{"formula": "Mn2NiO8", "sg": "P-3", "case": "parallel magnetic moments", "xc": "rev-vdW-DF2", "largest spin moment on one atom [μB]": 1.203}
{"formula": "CuPbMg2O4", "sg": "Pmm2", "xc": "r2SCAN+rVV10", "largest spin moment on one atom [μB]": 0.623}
{"formula": "Cs3FeO4", "sg": "I4/mmm", "xc": "hybrid DFT (HSE06)", "largest spin moment on one atom [μB]": 3.182}
{"formula": "MgMnSe2", "sg": "P4/mmm", "xc": "hybrid DFT (HSE06)", "remark": "not the ground state", "largest spin moment on one atom [μB]": 4.680}
{"formula": "HgCr2O4", "sg": "I41/amd", "case": "(100) in-plane biaxial strain of -1%", "xc": "DFT-PBEsol", "largest spin moment on one atom [μB]": 2.315, "energy relative to the unstrained cell [meV/atom]": 1.552, "mean in-plane stress, positive in tension [GPa]": -2.169, "experiment": "HgCr2O4 (Fd-3m): ordered moment = 1.74 μB (for Cr, assuming a single magnetic phase, at a low temperature, by neutron diffraction, on a polycrystal)"}
{"formula": "FeNbF6", "sg": "Fm-3m", "xc": "DFT (r2SCAN)", "largest spin moment on one atom [μB]": 3.696}
{"formula": "CdCr2VO6", "sg": "R3", "case": "R3 order with 38% unlike pairs", "xc": "DFT-PBEsol", "largest spin moment on one atom [μB]": 2.490, "energy relative to the R3 order with 100% unlike pairs [meV/atom]": -2.513}
{"formula": "OsAs6O12", "sg": "R-3", "xc": "HSE06+D3(BJ)", "largest spin moment on one atom [μB]": 1.558}
{"formula": "PbMnWO6", "sg": "P312", "xc": "LAK", "largest spin moment on one atom [μB]": 2.898}
{"formula": "InNiF3", "sg": "Pm-3m", "xc": "DFT (LDA)", "largest spin moment on one atom [μB]": 1.516}
{"formula": "RbPuCO5", "sg": "P63/mmc", "xc": "LDA+U", "remark": "doubtful: it relaxed to a cell whose proportions differ from the given one's by over 8%", "largest spin moment on one atom [μB]": 2.359}
{"formula": "LaFeC2", "sg": "Cc", "case": "in the unit cell of CeFeC2", "xc": "HISS", "largest spin moment on one atom [μB]": 1.831}
{"formula": "Ca3Fe2O5Br2", "sg": "I4/mmm", "case": "(001) in-plane biaxial strain of -3%", "xc": "HSE06+D3(BJ)", "largest spin moment on one atom [μB]": 4.215}
{"formula": "Li2MnCl4", "sg": "I-42m", "case": "moments aligned ↑↑↓", "xc": "hybrid DFT (HSE06)", "largest spin moment on one atom [μB]": 4.508, "energy relative to the parallel start [meV per Mn atom]": -0.319}
{"formula": "double perovskite Sr2NiWO6", "sg": "I4/m", "xc": "LDA+U", "largest spin moment on one atom [μB]": 1.781, "experiment": "ordered moment = 1.9 μB (tetragonal B-site ordered double perovskite, for Ni, 1.5 K, neutron powder diffraction)"}
{"formula": "MoSbF6", "sg": "P3", "xc": "DFT (r2SCAN)", "remark": "not the ground state", "largest spin moment on one atom [μB]": 2.602}
{"formula": "Cu2NiO2", "sg": "C2/c", "case": "two-up, two-down spin sequence", "xc": "PBEsol+U", "largest spin moment on one atom [μB]": 1.611, "energy relative to the parallel start [meV per Ni atom]": 2.427}
{"formula": "BaCrF6", "sg": "R-3m", "case": "spins antiparallel between neighbouring (10-10) planes", "xc": "DFT (LDA)", "largest spin moment on one atom [μB]": 1.814}
{"formula": "MnGe2SeTe2", "sg": "Immm", "xc": "DFT-PBEsol", "remark": "not the ground state", "largest spin moment on one atom [μB]": 4.174}
{"formula": "Rb2VF4", "sg": "I4/mmm", "case": "parallel magnetic moments", "xc": "PBEsol+U", "largest spin moment on one atom [μB]": 2.229}
{"formula": "NiNb2O6", "sg": "P42/mnm", "xc": "DFT (r2SCAN)", "largest spin moment on one atom [μB]": 1.673}
{"formula": "Cd2NiC10N4O8H14Cl4", "sg": "P-1", "xc": "BEEF-vdW", "largest spin moment on one atom [μB]": 1.585}
{"formula": "CuAs2O6", "sg": "P-1", "case": "uniaxial [010] strain of -0.8%", "xc": "rev-vdW-DF2", "largest spin moment on one atom [μB]": 0.567, "energy relative to the unstrained cell [meV/atom]": 0.456, "uniaxial stress, positive in tension [GPa]": -1.055}
{"formula": "Mn2O3", "sg": "Ia-3", "xc": "hybrid DFT (HSE06)", "largest spin moment on one atom [μB]": 3.614, "experiment": "Mn2O3 (Pbca): ordered moment = 3.5 μB (for Mn, 2 K, neutron powder diffraction)"}
{"formula": "MoTlOF2", "sg": "P4/mmm", "xc": "vdW-DF-cx", "remark": "doubtful", "largest spin moment on one atom [μB]": 0.000}
{"formula": "Mn6ZnSnN2", "sg": "P4/mmm", "xc": "hybrid DFT (HSE06)", "largest spin moment on one atom [μB]": 3.812}
{"formula": "Ca2MnS3", "sg": "P-3m1", "case": "in the unit cell of Ca2MgS3", "xc": "DD-PBE0", "largest spin moment on one atom [μB]": 4.472}
{"formula": "Rb2AgCrI6", "sg": "P-3m1", "case": "spins antiparallel between neighbouring (0001) planes", "xc": "DFT-PBEsol", "largest spin moment on one atom [μB]": 2.987, "energy relative to the ferromagnetic start [meV per Cr atom]": 4.19}
{"formula": "CoRh2Se4", "sg": "C2/m", "xc": "hybrid DFT (HSE06)", "largest spin moment on one atom [μB]": 1.366}
{"formula": "ScAgCu2F8", "sg": "I-4", "case": "(001) in-plane biaxial strain of +3.6%", "xc": "LDA+U", "largest spin moment on one atom [μB]": 0.816}
{"formula": "Cs2MnCl5Br", "sg": "I4mm", "case": "parallel magnetic moments", "xc": "DFT-PBEsol", "largest spin moment on one atom [μB]": 2.856}
{"formula": "Mg2HgMnTe4", "sg": "P3m1", "xc": "DFT (r2SCAN)", "remark": "not the ground state", "largest spin moment on one atom [μB]": 4.453, "median energy of the optical transitions [eV]": 4.833}